DFT results

MACE-MPA-0 (machine-learned potential) gives ZrP2 (zirconium diphosphide) (space group Pnma) (uniaxial strain ∥ [010]: +3%, transverse dimensions constant) an E_strained − E_unstrained of 9.998 meV atom⁻¹ and a uniaxial stress (+ tensile, − compressive) of 6.421 GPa.
MACE-MPA-0 (machine-learned potential) gives Ge2Sb2Se2Te3 (space group Cm) (+1.5% biaxial strain in the (001) plane) a mean atomic volume of 32 Å3/atom.
r2SCAN gives GaAlN2 (space group P3m1) (-0.75% biaxial strain in the (11-20) plane) a mean atomic volume of 11 Å3/atom.
PET-OMat-S (machine-learned potential) predicts that Pb4S3Se (space group R-3m) (-2% biaxial strain in the (0001) plane) has a mean atomic volume of 27 Å3/atom.
PBE predicts that HfSiC2 (space group P63mc) has a mh* (harmonic average over directions) of 0.440 m0.
Experimentally, unstrained RbFeCl3 (P63/mmc) has a = 6.99, c = 5.95 Å (4.2 K, neutron powder diffraction). r2SCAN predicts that RbFeCl3 (space group P63/mmc) (-1% (0001) biaxial strain) has a unit cell dimension a of 7.043 angstrom, a lattice constant c of 5.906 angstrom, a theoretical density of 3.242 g/cc, an average nearest-neighbor distance of 2.682 angstrom, a shortest Cl–X distance (X in the first shell) of 2.472 angstrom and a longest center-to-vertex distance in the Cl coordination polyhedron of 2.472 angstrom.
CHGNet 0.3.0+D3(BJ) (machine-learned potential) predicts that 4H-silicon carbide (ε_biax = +1.5% in the (0001) plane, all other strains zero) has an E_strained − E_unstrained of 6.640 meV atom⁻¹ and an average in-plane stress (tensile positive) of 6.663 GPa.
PBE gives Hf5C2N3 (space group R-3m) (-1.2% biaxial strain in the (0001) plane) a mean atomic volume of 12 Å3/atom.
r2SCAN gives icosahedral boron arsenide (B6As) a mh* (harmonic average over directions) of 0.595 m0.
r2SCAN predicts that NaCl-type indium antimonide (-1% uniaxial deformation along [111]) has an E_strained − E_unstrained of -0.001 meV atom⁻¹ and a uniaxial stress (+ tensile, − compressive) of -0.119 GPa.
AM05 predicts that ZrS2 (space group I41/amd) (remark: doubtful: it includes the strain energy of another functional's geometry) has a relative energy vs. the P42/nmc polymorph of -98.80 meV atom⁻¹.
PBEsol gives Pb2TiNbO6 (space group P4/mmm) (under 2.5 GPa pressure) a unit cell dimension a of 3.967 angstrom, a lattice constant c of 7.927 angstrom, a theoretical density of 8.666 g/cc, an average nearest-neighbor distance of 2.122 angstrom, a shortest O–X distance (X in the first shell) of 1.963 angstrom and a longest center-to-vertex distance in the O coordination polyhedron of 2.001 angstrom.